Computed values

## monoclinic MnPtSe3 (space group C2/m, no. 12)
r²SCAN+rVV10 results
calculated direct gap E_g^dir: 0.30 eV

## tetragonal BaYCuCoO5 (space group P4/nmm, no. 129)
DFT (r2SCAN) results
cell volume per atom: 13 Å3/atom

## orthorhombic BiCl3 (space group Cmcm, no. 63)
r²SCAN+D4 results
cell volume per atom: 25 Å3/atom
expt.: BiCl3 (Pna21): volume = 27.58 Å³/atom (diffraction)

## orthorhombic Cs2KP (space group Pmmn, no. 59)
r²SCAN+rVV10 results
net spin moment: 0.0 Bohr magnetons per atom

## hexagonal TiNiGe (space group P63/mmc, no. 194)
DFT (r2SCAN) results
cell volume per atom: 14 Å3/atom

## orthorhombic LiPaO3 (space group Pmmn, no. 59)
DFT (r2SCAN) results
G: 75 GPa
Young's modulus E: 198 GPa

## aragonite-type LaBO3
hybrid DFT (HSE06) results
calculated band gap: 6.7 eV

## FeOCl-type TiNI
r²SCAN+rVV10 results
formation energy: -1.4 eV per atom

## monoclinic YbSbO4 (space group P2/c, no. 13)
the Hubbard-I limit (on PBEsol, with multiplets scaled to measurement) results
CT energy (filled bands → 4f): 4.2 eV
Hubbard-I lanthanide valency: 3

## tetragonal Ba2TbO3I (space group P4/nmm, no. 129)
hybrid DFT (HSE06) results
remark: 4f levels left out
calculated direct gap E_g^dir: 4.56 eV

## NaH2BS3O12 (space group P1)
DD-r²SCANH results
calculated band gap: 11.3 eV

## BaCrRuH6 (space group C2/c)
DFT (r2SCAN) results
cell volume per atom: 13 Å3/atom

## hexagonal Be3NbN3 (space group P-6m2, no. 187)
DFT (r2SCAN) results
mass per unit volume: 4.85 g/cm^3
energy above the convex hull of competing phases: 23 meV/atom
E_coh: 5.83 eV per atom

## tetragonal LiBaAgS2 (space group I-4m2, no. 119), start: r²SCAN
G₀W₀@r²SCAN results
lowest direct QP gap from one-shot GW starting from r2SCAN: 2.66 eV
energy difference between the lowest direct and fundamental quasiparticle gaps (G₀W₀, r²SCAN starting point): 0.00 eV

## monoclinic K3MoCl6 (space group P21/c, no. 14)
DFT-PBE results
formation energy: -1.6 eV per atom

## orthorhombic ScUO3 (space group Pnma, no. 62)
r²SCAN+U results
calculated band gap: 1.3 eV

## Ba2SrTeO6 (space group C2/m)
hybrid DFT (HSE06) results
calculated band gap: 5.3 eV

## monoclinic BiCdO2Cl (space group P21/m, no. 11)
DFT (r2SCAN) results
mass per unit volume: 6.79 g/cm^3
energy above the convex hull of competing phases: -31 meV/atom
E_coh: 3.45 eV per atom

## AgNiF4 (space group P2/c)
r²SCAN+U results
calculated band gap: 0.7 eV

## monoclinic Na2TiSb2O8 (space group C2/m, no. 12)
r²SCAN+rVV10 results
formation energy: -2.1 eV per atom

## cubic Cs2LiScBr6 (space group Fm-3m, no. 225)
r²SCAN+rVV10 results
G: 14 GPa
Young's modulus E: 35 GPa

## tetragonal CsFeF4 (space group P4/mbm, no. 127)
r²SCAN+U results
cell volume per atom: 17 Å3/atom

## monoclinic V2WCl7 (space group Cm, no. 8)
r²SCAN+U results
max. atomic moment: 2.45 μB
μ_0M_s: 0.00 T
energy gain of the FM state over the most stable alternative spin configuration: -33 meV per magnetic atom

## SrZnSi (space group P63/mmc)
r²SCAN+rVV10 results
net spin moment: 0.0 Bohr magnetons per atom

## tetragonal RbCaSb (space group P4/nmm, no. 129)
r²SCANh results
calculated band gap: 2.5 eV

## tetragonal Ba5Pb3 (space group I4/mcm, no. 140)
DFT (r2SCAN) results
cell volume per atom: 45 Å3/atom

## VFeSb (space group F-43m)
r²SCAN+rVV10 results
net spin moment: 0.0 Bohr magnetons per atom

## trigonal Co9O (space group P-3m1, no. 164)
DFT-PBE results
net spin moment: 1.3 Bohr magnetons per atom

## rhombohedral Tl2Bi2MnSe5 (space group R-3m, no. 166)
r²SCAN+rVV10 results
cell volume per atom: 28 Å3/atom

## orthorhombic LaAuSi (space group Pmmm, no. 47)
DFT (r2SCAN) results
formation energy: -0.9 eV per atom

## alpha-AlAsO4
DFT (r2SCAN) results
mass per unit volume: 3.34 g/cm^3
energy above the convex hull of competing phases: -91 meV/atom
E_coh: 5.15 eV per atom
expt.: density = 3.25 g/cm³ (trigonal, 298 K)

## rhombohedral CoFe2GeO6 (space group R3, no. 146)
r²SCAN+U results
net spin moment: 0.3 Bohr magnetons per atom